First-principles data

KLiTaNbS6 in R3 / DFT (PBEsol) / average electron effective mass: 0.49 m0
In2N5Sc2Y in Imm2, #44, -2% biaxial strain parallel to (001) / DFT (PBEsol) / average electron effective mass: 0.27 m0
GeO4Si in Cmmm, #65 / PBEsol+U / average electron effective mass: 0.33 m0
GaTe, 2D form, uniaxially strained in-plane by +4%, normal to a shortest lattice vector / DFT (r2SCAN) (remark: doubtful) / average electron effective mass: 0.26 m0
Be3Cd3S5Se in P3m1, #156, uniaxial strain ε = +1% along [0001] / DFT (PBEsol) / average electron effective mass: 0.22 m0
β-BiI / PBE+D3(BJ) / average electron effective mass: 0.15 m0; vs measured: electron mass 0.15 m_e (2.6e+18 carriers per cm³, in the basal plane, Shubnikov-de Haas cyclotron mass)
Li7O6Sb in R3, #146 / DFT (PBEsol) / average electron effective mass: 0.65 m0
Li3NbO4 in Pnma, #62, with the lattice vectors of Li3VO4 / DFT-LDA / average electron effective mass: 4.39 m0
O3PbSn in P4mm, #99 / DFT-LDA / average electron effective mass: 0.28 m0
C2SiZr in P3m1, #156 / WC (remark: doubtful) / average electron effective mass: 0.71 m0
Ba2HfO6Zr in P4/mmm, #123 / DFT-LDA / average electron effective mass: 0.45 m0
Mo3S8W in Cm, #8 / GFN1-xTB (tight binding) (remark: doubtful: it relaxed to a cell whose proportions differ from the given one's by over 8%) / average electron effective mass: 0.83 m0
AlKO4Si in P31c, #159 / DFT (r2SCAN) / average electron effective mass: 0.50 m0
β-GaSe in P6_3/mmc, #194 / PBE+D3(BJ) / average electron effective mass: 0.11 m0; vs measured: electron mass 1.6 m_e (hexagonal, along c)
As3CsHgO6 in R3, #146 / DFT (PBEsol) / average electron effective mass: 1.01 m0
GeC in P63/mmc / PBE+D3(BJ) / average electron effective mass: 0.49 m0
Bi2FeO6Sc in R3, #146 / LDA+U (remark: not the ground state; doubtful) / average electron effective mass: 2.92 m0
AlAs2Ga2Sb in I-4m2, #119 / DFT (r2SCAN) / average electron effective mass: 0.07 m0
Cd4S3Se in P-43m, #215, uniaxial strain ε = +1% along [110] / GLLB-SC / average electron effective mass: 0.14 m0
O6Pb2SnTi in Pmm2, #25 / DFT (r2SCAN) / average electron effective mass: 0.63 m0
Mo4Se5S3 in Cm / LAK (remark: doubtful) / average electron effective mass: 0.68 m0
NbO4Y in P4/nbm, #125 / DFT (PBEsol) / average electron effective mass: 3.50 m0
GeN4SiZn2 in Pc, #7 / vdW-DF / average electron effective mass: 0.28 m0
O6Si2Ti in C222, #21, -0.75% biaxial strain parallel to (100) / RPBE+U (remark: doubtful) / average electron effective mass: 3.01 m0
MoSe8W3 in Pmm2, #25, uniaxial strain ε = -3% along [010] / PBE+D3(BJ) (remark: doubtful) / average electron effective mass: 0.73 m0
AlGaO6Sc2 in Cm, #8 / DFT-LDA / average electron effective mass: 0.56 m0
AsB3Sb2 in Imm2, #44 / rev-vdW-DF2 / average electron effective mass: 0.30 m0
CO4Si in C222_1, #20, uniaxial strain ε = -2.4% along [001] / PBE+D3 / average electron effective mass: 0.57 m0
BGa3N8Y4 in Pm, #6, with the lattice vectors of In4Ga3BN8 / DFT (PBE) / average electron effective mass: 0.30 m0
In2SSe in Pmn2_1, #31, -1.6% biaxial strain parallel to (001) / DFT (r2SCAN) / average electron effective mass: 0.29 m0
4H-CSi in P6_3mc, #186, -1% biaxial strain parallel to (0001) / GLLB-SC / average electron effective mass: 0.36 m0; vs measured: unstrained CSi (4H, P63mc): electron mass 0.36 m_e (conductivity)
Cd2GeO6Sn in R3, #146 / AM05 / average electron effective mass: 0.14 m0